- monoclinic Al1 Ga2 In2 P5 [Cm, monoclinic], Mg-for-In substitution (site 1 of 2), 1 in every 6 substituted: DFT (PBE) computed maximum gap around the Fermi energy 1.451 eV, computed energy of the lowest unoccupied state relative to the highest occupied state 0.000 eV
- trigonal Al2 N3 Y1 [P$\bar{3}$m1, trigonal], Ti-for-Al substitution, 1 in every 8 substituted: WC computed maximum gap around the Fermi energy 0.264 eV, computed energy of the lowest unoccupied state relative to the highest occupied state 0.000 eV
- ZrNI [R-3m], neutral N vacancy, 24-atom cell: r2SCAN+D3(BJ) computed maximum gap around the Fermi energy 1.023 eV, computed energy of the lowest unoccupied state relative to the highest occupied state 0.000 eV
- tetragonal Mg1 O2 Zn1 [P4/mmm, tetragonal]: PW91 computed maximum gap around the Fermi energy 1.679 eV, computed energy of the lowest unoccupied state relative to the highest occupied state 1.679 eV; vs observed: Mg1 O2 Zn1 (alloy, P63mc): band gap = 4.5 eV (film)
- trigonal In1 N3 Sc1 Y1 [P3m1, trigonal]: PBE0 computed maximum gap around the Fermi energy 2.932 eV, computed energy of the lowest unoccupied state relative to the highest occupied state 2.932 eV
- K4ZnAs2 [R-3m]: HSEsol computed maximum gap around the Fermi energy 1.429 eV, computed energy of the lowest unoccupied state relative to the highest occupied state 1.429 eV
- wurtzite zinc oxide [P6$_3$mc, hexagonal], N-for-O substitution, N doping level: 4.17%: HSE03 computed maximum gap around the Fermi energy 1.755 eV, computed energy of the lowest unoccupied state relative to the highest occupied state 0.000 eV, cell spin magnetic moment 1 μ_B, largest single-site spin moment (m$_{max}$) 0.411 μ_B; vs observed: undoped ZnO (P63mc): band gap = 3.2 eV (300 K)
- tetragonal B2 Nb1 O8 Ta1 [I$\bar{4}$m2, tetragonal], W-for-Ta substitution, 1 in every 4 substituted: DFT (PBE) computed maximum gap around the Fermi energy 2.298 eV, computed energy of the lowest unoccupied state relative to the highest occupied state 0.522 eV
- rhombohedral Al1 Ga1 O3 [R$\bar{3}$, rhombohedral], Zn-for-Al substitution, Zn doping level: 25%: HSE06 hybrid DFT computed maximum gap around the Fermi energy 4.346 eV, computed energy of the lowest unoccupied state relative to the highest occupied state 0.000 eV, cell spin magnetic moment 1 μ_B, largest single-site spin moment (m$_{max}$) 0.133 μ_B; vs observed: Al1 Ga1 O3 (alloy, R-3c): band gap = 6.45 eV (film, XPS energy-loss onset)
- tetragonal F6 K1 Mg2 Na1 [P4/mmm, tetragonal], O-for-F substitution (2-fold site), O doping level: 16.7%: HSE06 hybrid DFT computed maximum gap around the Fermi energy 5.390 eV, computed energy of the lowest unoccupied state relative to the highest occupied state 0.000 eV, cell spin magnetic moment 1 μ_B, largest single-site spin moment (m$_{max}$) 0.800 μ_B
- cubic boron arsenide, neutral vacancy on the As sublattice, cell size N$_{atoms}$ = 32: DFT (PBE) computed maximum gap around the Fermi energy 0.617 eV, computed energy of the lowest unoccupied state relative to the highest occupied state 0.000 eV; vs observed: undoped BAs (zincblende, F-43m): band gap = 1.82 eV
- In2SeS [P-6m2], Te substituting for Se, 1 in 8: HSE06@PBE computed maximum gap around the Fermi energy 1.046 eV, computed energy of the lowest unoccupied state relative to the highest occupied state 1.046 eV